DFT results

AgAuIn₂Te₄ [#111]
functional: r2SCAN+rVV10
net magnetic moment: 0.00 μB/atom

NaMgAs [F-43m]
functional: HSE
theoretical band gap: 1.74 eV

RbTlTe [#62]
functional: r2SCAN+rVV10
bulk modulus: 17 GPa

Sn2ClF7 [P-4m2]
functional: r2SCAN+rVV10
formation energy: -2.47 eV/atom

cinnabar-type mercury(II) selenide
functional: r2SCAN+D4
density: 8.68 g/cm³
energy above competing phases: -157 meV/atom
experiment: HgSe (tiemannite, F-43m): density 8.39 g/cm³

Na₂BaSnS₄ [#121]
functional: HSE
theoretical band gap: 3.65 eV
experiment: Na2BaSnS4 (tetragonal, I-42d): band gap 3.27 eV (single crystal)

GaSi₂P [#25]
functional: HSE
theoretical band gap: 1.41 eV

CsCa2InBr6 [R3]
functional: HSE
theoretical band gap: 4.42 eV

Li4SiO4 [C2]
functional: r²SCAN
net magnetic moment: 0.00 μB/atom

BaCdSbF [#129]
functional: HSE
theoretical band gap: 0.87 eV

GdPt3Hg6 [P-6m2]
functional: a learned potential, which relaxed it where DFT didn't
volume, as a learned potential alone relaxes it: 20.62 Å³ per atom
formation energy, as a learned potential alone relaxes it: -0.289 eV per atom
energy above rivals, as a learned potential alone relaxes it: 121 meV per atom

B20-type rhodium monogermanide
functional: r²SCAN
density: 9.87 g/cm³
energy above competing phases: 66 meV/atom
cohesive energy: 5.15 eV/atom
states at Fermi level: 0.15 per eV per atom
experiment: RhGe (Pnma): density 9.7 g/cm³ (experimental, not X-ray)

NdCuGa₃ [#107]
functional: r²SCAN
remark: 4f moments left out
net magnetic moment: 0.00 μB/atom

CsFeO2 [Ima2]
functional: r2SCAN+U
largest atomic moment: 3.67 μB
magnetisation: 0.00 T
lead of parallel spins over the best other order: -359 meV per magnetic atom
experiment: CsFeO2 (Pbca): ordered moment 3.9 μB (for Fe, neutron powder diffraction)

BiSnBr₂ [#11]
functional: r2SCAN+rVV10
formation energy: -0.57 eV/atom

CsKPt₂Te₄ [#8]
functional: HSE
theoretical band gap: 1.18 eV

CuPSe4 [C2/c]
functional: r²SCAN
density: 3.84 g/cm³
energy above competing phases: 25 meV/atom
cohesive energy: 3.00 eV/atom

MnFeTeO₆ [#7]
functional: r2SCAN+U
largest atomic moment: 3.97 μB
magnetisation: 0.12 T
lead of parallel spins over the best other order: -49.7 meV per magnetic atom

TlHg₅Br₁₁ [#12]
functional: r2SCAN+rVV10
formation energy: -0.59 eV/atom

K2Co(SeO3)2 [R-3m]
functional: r2SCAN+U
volume: 14.8 Å³/atom

Rb₂CoPdF₆ [#123]
functional: r2SCAN linear response
magnon bandwidth by linear response: 324 meV
Curie-Weiss temperature by linear response: -421 K
magnon speed by linear response: 38.9 km/s

magnesium diazide (Mg(N₃)₂) [#227]
functional: r²SCAN
density: 0.46 g/cm³
energy above competing phases: 321 meV/atom
cohesive energy: 4.26 eV/atom

Pb₃Ta₄O₁₃ [#160]
functional: r2SCAN+rVV10
density: 8.80 g/cm³
energy above competing phases: 13 meV/atom
cohesive energy: 6.65 eV/atom

Ra₂LaBiO₆ [#146]
functional: r²SCAN
volume: 18.8 Å³/atom

SmZnThN₃ [#160]
functional: r²SCAN
formation energy: -1.29 eV/atom

matlockite-type BaIF [P4/nmm]
functional: r2SCAN+rVV10
density: 5.50 g/cm³
energy above competing phases: -72 meV/atom
cohesive energy: 4.76 eV/atom
experiment: BaIF (P4/nmm): density 5.45 g/cm³ (Eu-doped)

Sr₁₃Cu₂S₅ [#156]
functional: r²SCAN
volume: 36.8 Å³/atom

TlU₂O₆ [#67]
functional: r²SCAN
theoretical band gap: 0.44 eV

SrCa₂SiH₂ [#62]
functional: r²SCAN
formation energy: -0.58 eV/atom

K2Mn(SO4)2·2H2O [P-1]
functional: r2SCAN+U
density: 2.66 g/cm³
energy above competing phases: -3 meV/atom

Mg₂Pd₂Sn [#164]
functional: r²SCAN
formation energy: -0.55 eV/atom

Li₂Fe₅S₈ [#12]
functional: r²SCAN
theoretical band gap: 0.00 eV